crystal  space group  case  observed  functional  remark  result
Cd2CaSb2  P-3m1  -  -  HSE06@PBE  doubtful: the step to a band edge, which was taken from another method's bands, may not hold here  theoretical VBM–CBM gap 0.6 eV
NbZrBa2O6  P4/mmm  -  -  DFT-PBE  -  density of states within about 0.4 eV of the Fermi energy 0.211 states/eV per atom
HfTiCN  P4/mmm  Bi_Ti defect, 1/8 substitution  -  DFT-PBE  -  density of states within about 0.4 eV of the Fermi energy 0.277 states/eV per atom
AgInTe2  I-42d  -  formation enthalpy = -123 kJ/mol  DFT-r2SCAN  -  formation energy per atom -0.4 eV/atom
RuWO4  Cmmm  (010)-oriented surface, 3.4 Å thick film  -  DFT-PBEsol  -  work function Φ 5.8 eV
ordered Sn0.5Si0.5C  P3m1  neutral Sn_Si defect (site 1 of 2), pure-element reservoirs, 32-atom supercell  -  PBE+D3  doubtful: it includes the strain energy of another functional's geometry  E_f 1.7 eV
wurtzite gallium mononitride  -  -  formation enthalpy = -100 kJ/mol  vdW-DF-cx  doubtful: it includes the strain energy of another functional's geometry  formation energy per atom -0.6 eV/atom
silicon(IV) oxide  Pna2_1  (010)-oriented surface, 14.1 Å thick film  bulk SiO2 (phase not stated): band gap = 9.0 eV (300 K)  HSE06@PBE  -  theoretical VBM–CBM gap 5.7 eV
bcc elemental tantalum  -  (110)-oriented surface, 13.9 Å thick film  -  DFT-r2SCAN  -  density of states within about 0.2 eV of the Fermi energy 1.189 states/eV per atom
CdZnSe2  P3m1  (11-20) surface, 12.4 Å film  bulk CdZnSe2 (alloy, F-43m): band gap = 2.1 eV (experimental value quoted from Adachi's 2009 compilation)  HSE06@PBE  -  theoretical Eg^dir 2.267 eV
Zn5S2Te3  R3m  -  -  DFT-r2SCAN  -  hole effective mass (harmonic mean over directions) 0.278 m0
diarsenic tritelluride  C2/m  free-standing 2D crystal, number of layers: 2  -  r²SCAN+D3(BJ)  -  electron effective mass 0.08 m0